DFT results

| Compound | Symmetry | Case | expt. | Functional | Remark | Result |
|---|---|---|---|---|---|---|
| ZnHgCdSe3 | Cc | - | - | vdW-DF-C09 | doubtful: the gap is so narrow that the bands may be inverted | reciprocal of the direction-averaged inverse hole effective mass 0.071 mₑ |
| Cr2FeS4 | C2/m | - | a = 12.84, b = 3.44, c = 5.94 Å (X-ray diffraction, on the paper's own axes), density = 4.19 g/cm³ (Cr3S4 type) | r²SCAN | - | lattice parameter a 11.66 angstrom; b lattice parameter 3.168 angstrom; lattice constant c 5.696 angstrom; crystallographic density Dx 5.041 g cm⁻³; average nearest-neighbor distance 2.239 angstrom; lattice angle β of the conventional cell 115.6 deg |
| AuSrAs | P-6m2 | fixed SrAuP cell | - | PBEsol | - | frequency of the lowest Γ-point optical mode (negative values denote imaginary frequencies) 36.57 cm^-1 |
| Y2AlSi2 | Immm | +1% biaxial strain in the (001) plane | - | r²SCAN | - | frequency of the lowest Γ-point optical mode (negative values denote imaginary frequencies) 138.6 cm^-1 |
| Sc2InO | R-3m | - | - | r²SCAN+D3(BJ)-ATM | - | DOS near EF (about ±0.2 eV) 0.291 states/eV per atom; mean Fermi speed 5.456 10⁵ m/s; Drude plasma energy ħω_p averaged over directions 3.985 eV; free-carrier plasma energy in the ab plane 4.661 eV; intraband plasma frequency ωp (E ∥ c) 2.043 eV; bulk resistivity × MFP, directional mean 19.46 10⁻¹⁶ Ω m² |
| In5PAs2Sb2 | R3m | - | - | PBEsol | - | DOS near EF (about ±0.2 eV) 0.044 states/eV per atom; Hill shear modulus 23.47 GPa; E_Hill 61.02 GPa; C11 85.65 GPa; C12 35.37 GPa; C13 29.96 GPa |
| MgCd4S4Se | R3m | (11-20) plane strained biaxially by +0.8% | - | PBEsol | - | frequency of the lowest Γ-point optical mode (negative values denote imaginary frequencies) 28.60 cm^-1 |
| MnFe2Ni3 | P4/mmm | - | - | LDA (VWN) | - | total magnetic moment per atom 1.8 μB per atom |
| Ag2Ti | P6/mmm | - | - | PET-OMat-S (machine-learned potential) | - | formation energy from the elements 0.1 eV atom⁻¹ |
| In3BN3P | P3m1 | - | - | TM | - | cell volume per atom 15 Å³ per atom |
| MgCdS2 | P-4m2 | - | - | WC | doubtful: it includes the strain energy of another functional's geometry | E_mix (ref. MgS and CdS, both F-43m) -0.116 meV/atom |
| CuSnF6 | P-1 | - | - | r²SCAN | - | total magnetic moment per atom 0.1 μB per atom |
| Mg2Al2S3Te2 | P-3m1 | - | - | MACE-MPA-0+D3(BJ) (machine-learned potential) | - | Hill shear modulus 19.03 GPa; E_Hill 49.27 GPa; C11 87.58 GPa; C12 34.39 GPa; C13 15.11 GPa; C33 64.27 GPa |
| Co2MgSrSi2 | P-3m1 | - | - | PBEsol | - | frequency of the lowest Γ-point optical mode (negative values denote imaginary frequencies) 110.8 cm^-1 |
| Pt6AuSb | Fm-3m | - | - | PET-OMat-S (machine-learned potential) | - | Hill shear modulus 26.50 GPa; E_Hill 76.04 GPa; C11 211.6 GPa; C12 186.5 GPa; C44 43.48 GPa; Poisson's ratio (Hill) 0.435 |
| InGa2P2Bi | Cm | - | - | PBEsol | - | bulk modulus B0 61 GPa |
| VB2 | R-3m | - | VB2 (hexagonal, P6/mmm): formation enthalpy = -203.9 kJ/mol | BEEF-vdW | - | formation energy from the elements -0.6 eV atom⁻¹ |
| Ga2AgHf | P4/mmm | fixed NbAgGa2 cell | - | SCAN | - | DOS near EF (about ±0.2 eV) 0.284 states/eV per atom |
| CaCdZn2Te4 | R3m | - | - | LDA | - | calculated Eg 0.6 eV |
| ZnHfSb | P4/nmm | - | - | PBEsol | - | cell volume per atom 20 Å³ per atom |
| GaPV2O8 | C2/m | fixed AlGaV2O8 cell | - | r²SCAN | - | total magnetic moment per atom 0.2 μB per atom |
| MoP2 | C2/m | +1.5% biaxial strain in the (001) plane | - | WC | - | DOS near EF (about ±0.2 eV) 0.268 states/eV per atom; ΔE vs. the undeformed cell 7.439 meV/atom; mean in-plane normal stress in the tension-positive convention 5.043 GPa |
| HgIn4As4S | R3m | on the lattice of HgIn4P4S | - | TASK | - | calculated minimum direct band gap 0.774 eV |
| InAl2N3 | I-4m2 | +3% uniaxial strain along [110], other dimensions held | - | r²SCAN | - | average nearest-neighbor distance 1.965 angstrom; shortest bond length from Al to its first coordination sphere 1.925 angstrom; longest Al–neighbour distance in the first coordination sphere 1.937 angstrom |